DFT results

Q: What does HSE06 give for a sheet of Sn₃SSe₅?
A: The calculated widest gap near the Fermi level is 1.616 eV and the calculated gap between filled and empty levels is 1.616 eV.

Task: estimate the r2SCANh result for neutral interstitial Se (Seᵢ) in MgZnSe₂ (R3̄m) (periodic cell with 28 atoms).
Answer: calculated widest gap near the Fermi level 2.128 eV and calculated gap between filled and empty levels 2.128 eV

Q: What does SCAN give for neutral antisite Pt on the S sublattice (Pt_S) (next to 1 Hf and 2 Pt) in HfPtS₂Se₂ (Pm) (periodic cell with 24 atoms)?
A: The calculated widest gap near the Fermi level is 0.834 eV and the calculated gap between filled and empty levels is 0.834 eV.

Task: estimate the rev-vdW-DF2 result for neutral H at an interstitial site (Hᵢ) in AlIn₃O₆ (R3) (periodic cell with 40 atoms).
Answer: calculated widest gap near the Fermi level 1.397 eV and calculated gap between filled and empty levels 0.000 eV

Task: estimate the revPBE result for an Y substitutional on Hf (Y_Hf) (site 2 of 2) in Hf₃ZrO₈ (Pmm2) (1-in-6 replacement).
Answer: calculated widest gap near the Fermi level 4.480 eV and calculated gap between filled and empty levels 0.000 eV

Q: What does HSE06 give for a neutral Pb-on-Sn antisite (next to 6 Te) in Sn2PbSeTe2 (P3m1) (24-atom cell)?
A: The calculated widest gap near the Fermi level is 0.269 eV and the calculated gap between filled and empty levels is 0.269 eV.

Task: estimate the r2SCAN+rVV10 result for CsRbNi₂Cl₆ (P6̄m2).
Answer: calculated widest gap near the Fermi level 2.304 eV and calculated gap between filled and empty levels 2.304 eV

Task: estimate the r2SCAN+rVV10 result for a Hf substitutional on Sc (Hf_Sc) in YScTa₂O₈ (P2) (1-in-4 replacement).
Answer: calculated widest gap near the Fermi level 4.625 eV and calculated gap between filled and empty levels 0.000 eV

Task: estimate the PBEsol result for 15R-carborundum.
Answer: calculated widest gap near the Fermi level 1.836 eV and calculated gap between filled and empty levels 1.836 eV
As measured, it has a band gap of 3.0 eV (15R, indirect).

Task: estimate the PBEsol result for neutral antisite Ge on the Si sublattice (Ge_Si) (site 3 of 3) in SiGe (C2/m) (periodic cell with 36 atoms).
Answer: calculated widest gap near the Fermi level 0.396 eV and calculated gap between filled and empty levels 0.396 eV
Measurements on Si0.5Ge0.5 (alloy, amorphous) find an optical gap of 1.43 eV (film, hydrogenated a-Si,Ge:H, about 50 at.% Ge, magnetron sputtered, Tauc plot).

Task: estimate the PBE result for a neutral Bi-on-Te antisite (next to 4 Bi and 2 Sb) in a sheet of BiSbSe2Te (20-atom cell).
Answer: calculated widest gap near the Fermi level 0.585 eV and calculated gap between filled and empty levels 0.149 eV

Task: estimate the r2SCAN result for neutral H at an interstitial site (Hᵢ) in lanthanum aluminium oxide (Imma) (periodic cell with 40 atoms).
Answer: calculated widest gap near the Fermi level 4.189 eV and calculated gap between filled and empty levels 0.000 eV
Experimentally, undoped LaAlO3 (R-3c) has a band gap of 5.6 eV (single crystal, optical measurement).